Computed values

- antiperovskite INa3O: AFQMC on the volume (with the RPA's size correction) auxiliary-field QMC bulk modulus B 31.9 GPa, volume from auxiliary-field quantum Monte Carlo 20.44 Å³/atom, AFQMC volume correction 0.5 %
- beta-CN2Sr (No. 166): AFQMC on the volume (with the RPA's size correction) auxiliary-field QMC bulk modulus B 62.1 GPa, volume from auxiliary-field quantum Monte Carlo 17.02 Å³/atom, AFQMC volume correction -1.0 %; vs experiment: volume 17.12 Å³/atom (293 K, diffraction)
- cubic antiperovskite NPSr3: AFQMC on the volume (with the RPA's size correction) auxiliary-field QMC bulk modulus B 53.8 GPa, volume from auxiliary-field quantum Monte Carlo 25.60 Å³/atom, AFQMC volume correction -0.6 %
- Mg2GeO4 (Fd-3m): AFQMC on the volume (with the RPA's size correction and r2SCAN's curve) auxiliary-field QMC bulk modulus B 180.4 GPa, volume from auxiliary-field quantum Monte Carlo 10.04 Å³/atom; vs experiment: bulk modulus 179 GPa (spinel, single crystal, 298 K, adiabatic), volume 10.01 Å³/atom (diffraction)
- BaSrYNbO6 (F-43m): AFQMC on the volume (with the RPA's size correction) auxiliary-field QMC bulk modulus B 145.7 GPa, volume from auxiliary-field quantum Monte Carlo 14.72 Å³/atom, AFQMC volume correction -0.8 %
- double perovskite Ba2MoO6Zn: AFQMC on the volume (with the RPA's size correction) auxiliary-field QMC bulk modulus B 152.1 GPa, volume from auxiliary-field quantum Monte Carlo 13.30 Å³/atom, AFQMC volume correction -0.3 %
- Bi2Mg2Sr (No. 164): AFQMC on the volume (with the RPA's size correction) auxiliary-field QMC bulk modulus B 40 GPa, volume from auxiliary-field quantum Monte Carlo 31.33 Å³/atom, AFQMC volume correction -1.0 %
- AgAsO6Te (No. 163): AFQMC on the volume (with the RPA's size correction) auxiliary-field QMC bulk modulus B 65.7 GPa, volume from auxiliary-field quantum Monte Carlo 12.75 Å³/atom, AFQMC volume correction -0.9 %
- GaO3Si (No. 162): AFQMC on the volume (with the RPA's size correction) auxiliary-field QMC bulk modulus B 156.6 GPa, volume from auxiliary-field quantum Monte Carlo 11.42 Å³/atom, AFQMC volume correction 0.0 %
- Al2MgN4Si (No. 121): AFQMC on the volume (with the RPA's size correction) auxiliary-field QMC bulk modulus B 194.7 GPa, volume from auxiliary-field quantum Monte Carlo 10.58 Å³/atom, AFQMC volume correction 0.9 %
- GaGeO3 (No. 162): AFQMC on the volume (with the RPA's size correction) auxiliary-field QMC bulk modulus B 137.8 GPa, volume from auxiliary-field quantum Monte Carlo 12.42 Å³/atom, AFQMC volume correction -0.1 %
- Al2SiTe (No. 122): AFQMC on the volume (with the RPA's size correction) auxiliary-field QMC bulk modulus B 61.2 GPa, volume from auxiliary-field quantum Monte Carlo 26.30 Å³/atom, AFQMC volume correction -0.5 %